Simulation summary

Compound  Space group  System  measured  Theory  Remark  Result
dicobalt phosphide (Co2P)  I4/mmm  -  Co2P (Pnma): volume 10.92 Å³/atom (diffraction)  PBEsol  -  atomic volume 11 Å³ per atom
C8H6Br2N2  Pca21  -  -  LDA  doubtful  electron band mass 1.58 m0
Bi4Ti3O12  I4/mmm  at 7.5 GPa  -  HSE06  -  extinction coefficient k at 589 nm 0.000
trirutile Ta2VO6  -  -  -  HSE06  not the ground state  maximum spin magnetic moment on a single atom 2.342 μ_B
BaCeCo2O6 (barium cerium cobalt oxide)  P4/mmm  -  -  r2SCAN  -  computed electronic band gap 0.0 eV
intermetallic CuAuNiSn2  P3m1  -  -  PET-OMat-S (machine-learned potential)  -  atomic volume 18 Å³ per atom
CsPrCdSe3  Cmcm  -  a = 4.356, b = 15.747, c = 11.348 Å (153 K, diffraction, on the paper's own axes), density 5.318 g/cm³ (orthorhombic, 153 K, calculated from X-ray cell)  PBEsol  -  unit-cell edge length a 4.336 Å; b lattice parameter 15.78 Å; unit cell dimension c 11.21 Å; calculated density 5.400 g/cm^3; ⟨d_NN⟩ 2.833 Å; minimum distance from Se to its nearest neighbors 2.593 Å
HfSn2S6 (hafnium tin sulfide)  C2/m  in the unit cell of HfSn2Se6  -  vdW-DF  -  computed electronic band gap 0.7 eV
CaBi2O6 (calcium bismuth oxide)  P-31m  -1% isotropic strain within the (10-10) plane  -  TM  -  electron band mass 0.34 m0
Ta2Te3  C2/m  -1% uniaxial strain along [010]  -  rev-vdW-DF2  -  computed electronic band gap 0.0 eV
AgCuCl6 (silver copper chloride)  R-3  at 1.5 GPa  -  LDA  -  density of states N(E) averaged over approximately E_F ± 0.2 eV 1.017 states/eV per atom
Rb2K2AuBr2Cl  P2/m  +3.6% (001) biaxial strain, out-of-plane dimension fixed  -  revPBE0  -  computed E_g^dir 4.582 eV
BeCu2PbTe4 (beryllium copper lead telluride)  I-4  -  -  PET-MAD-S 1.6 (machine-learned potential)  -  VRH shear modulus G 17.56 GPa; modulus of elasticity (Hill average) 46.77 GPa; elastic stiffness c11 60.94 GPa; elastic stiffness c12 39.35 GPa; elastic stiffness c13 38.88 GPa; elastic stiffness c33 61.14 GPa
Cu3AuTe2 (copper gold telluride)  I4132  -  -  r2SCAN  -  atomic volume 19 Å³ per atom
Pd3S  Cmcm  +3% uniaxial strain along [100]  -  PET-MAD-S 1.6 (machine-learned potential)  -  atomic volume 16 Å³ per atom
TaNbW6  P4/mmm  +1% biaxial strain in the (001) plane  -  PBEsol  -  energy difference ΔE with respect to the unstrained lattice 4.195 meV atom⁻¹; ⟨σ_∥⟩ (tension positive) 5.143 GPa